DFT results

Formula, Symmetry, Theory, Remark, Computed Eg [eV], experiment
Bi4 Ni4 Zr3, I4̄2m, HSE06, -, 0.65, -
C12H24Br2N6S3Zn, R3, HSE06, -, 5.32, -
Al2 Ca1 Pt1 Zn1, I4mm, r2SCAN, -, 0.00, -
C₁₀H₁₆CaCuO₁₀, P1̄, HSE06, -, 4.18, -
TbAl3(BO3)4, R32, HSE06, 4f levels left out, 7.43, -
Au1 P1 Sn3, P2₁/m, r²SCAN+rVV10, -, 0.00, -
Ca2 Eu1 F8 Na1, I4/mmm, HSE06, -, 5.32, -
Ti4Zn3Sn, Pmma, r2SCAN, -, 0.00, -
Cs1 F6 Fe1 Sc1, C2, r²SCAN+U, -, 3.45, -
HfAu6Zn, C2/m, HSE06, -, 0.00, -
YAgAs2, Pnma, r2SCAN, -, 0.00, -
Be1 Cs1 P1, P4/nmm, HSE06, -, 0.00, -
Au2 Ba8 Ni1 Zn1, P2/m, r2SCAN, -, 0.00, -
B4 H16 Na1 Sc1, Cmcm, GW (G0W0@r²SCAN), -, 8.58, -
M-diniobium pentoxide, -, GW (G0W0@r²SCAN), -, 3.21, Nb2O5 (phase not stated): band gap = 3.4 eV (n-type)
osarsite (OsAsS), P2₁/c, HSE06, -, 1.91, "band gap = 1.3 eV (powder, 300 K, optical)"
In2 Rh1, P4/mmm, r2SCAN, -, 0.00, -
spinel magnesium orthogermanate, -, HSE06, -, 5.22, "Mg2GeO4 (spinel, Fd-3m): optical gap = 5.1 eV (film, spectroscopic ellipsometry)"
LaMg5Rh2, Immm, r2SCAN, -, 0.00, -
Si1 Y1 Zn3, I4mm, r2SCAN, -, 0.00, -
Cs1 Nb1 Se4 Tl2, I222, HSE06, -, 0.29, -
Co3 Ga2 La1, P6/mmm, r2SCAN, -, 0.00, -
Zn2(OH)3Cl, Pnma, HSE06, -, 4.77, -
Cs2 Se1 Sn2 Te2, C2/m, HSE06, -, 0.54, -
Cs3AmF7, Cm, HSE06, -, 3.53, -
Hf6 Ni1 Si2, P6̄2m, r2SCAN, -, 0.00, -
In2 Ru1 Y6, Pmm2, r2SCAN, -, 0.00, -
Br7 Cs3 Pu1, Cm, HSE06, -, 1.79, -
Br3 Cd1 P1 Zn2, Pm, HSE06, -, 2.62, -
Bi3 P1 Sr6, P2₁/c, HSE06, -, 0.85, -
Cl1 Hg1 Te1, C2/m, r²SCAN+rVV10, -, 0.81, -
La1 O15 Sr4 Ti5, C2/m, HSE06, -, 0.00, -